Zn2SnSiO6 in R3 by r²SCAN+rVV10 → electron band mass 0.28 m_0
bismuth oxyselenide (Bi2O2Se) in I4/mmm by HSE06 hybrid DFT → unit-cell edge length a 3.876 Å, length of lattice vector c 12.24 Å, ρ 9.552 g/cc, mean NN distance 2.503 Å, shortest center-to-vertex distance in the O coordination polyhedron 2.308 Å, longest O bond length in the first coordination shell 2.308 Å; vs measured: a = 3.886, c = 12.207 Å (high-resolution X-ray diffraction)
Ag4Zn2InGa in Cmmm, ε_[001] = +0.75%, uniaxial by PET-MAD-S 1.6 (machine-learned potential) (remark: without LO-TO splitting) → top zone-centre optical mode 168 cm⁻¹
CsC2O2 in C2/m, -2.4% uniaxial strain along [010] by r2SCAN meta-GGA → ΔE vs. the undeformed cell 0.965 meV/atom, tension-positive uniaxial stress -0.679 GPa
Mg2ZnO3 in Immm, +1.2% shear strain between [010] and [100] by r2SCAN meta-GGA → calculated direct band gap 4.354 eV
Ta2Ti2CN3 in P3m1 by HSE06 hybrid DFT (remark: doubtful: it includes the strain energy of another functional's geometry) → heat of formation -1.12 eV per atom
MgAs2 in I4122 by r2SCAN meta-GGA → min. optical phonon freq. at Γ (imag. as negative) 84.63 cm⁻¹, mean κ_lat (T = 300 K) 7.178 W m-1 K-1, 300 K lattice thermal conductivity (LTC) transverse to the c axis 6.162 W m-1 K-1, c-axis phonon thermal conductivity κph at T = 300 K 9.209 W m-1 K-1, average κL at 300 K (isotopically pure) 7.244 W m-1 K-1
Pb2CdSnSe4 in R3m, ε_[0001] = +0.8%, uniaxial by r2SCAN meta-GGA → min. optical phonon freq. at Γ (imag. as negative) 29.50 cm⁻¹
B2 AlRu by HSE06 hybrid DFT → calculated VBM–CBM gap 0.00 eV; vs measured: band gap 0 eV (metallic, no gap)
InB3N4 in P-43m by DFT (PBEsol) → static dielectric constant ε0 13.1
Cs3O4F in I4/mmm, in the unit cell of Rb3O4F by HSE06 hybrid DFT → near-Fermi-level density of states (DOS, window half-width ≈ 0.2 eV) 0.810 states/eV per atom
Ta3W5 in Im-3m by HSE06 hybrid DFT → near-Fermi-level density of states (DOS, window half-width ≈ 0.2 eV) 0.500 states/eV per atom